Calculated properties

A two-dimensional crystal of W₃S₅Te (space group Cm) (2 layers) was studied in GLLB-SC, where its calculated smallest direct gap equals 1.449 eV.
ordered Cd₀.₅Mg₀.₅Te(112̄0) (space group P3m1) (9.1 Å film) was studied in HSE06@PBE, where its calculated smallest direct gap equals 2.817 eV.
Within HSE06@PBE, B1 YN(001) (7.3 Å film) is found to have a calculated smallest direct gap of 1.439 eV. As measured, bulk YN (Fm-3m) has a smallest direct gap of 1.45 eV (powder, optical absorption edge).
Within GGA-PBE, BiMgK(100) (space group P4/nmm) (9.7 Å film) is found to have a calculated smallest direct gap of 0.509 eV. In experiments on bulk BiMgK (P4/nmm), the band gap is 0.02 eV (single crystal, 5.2 K, scanning tunnelling spectroscopy).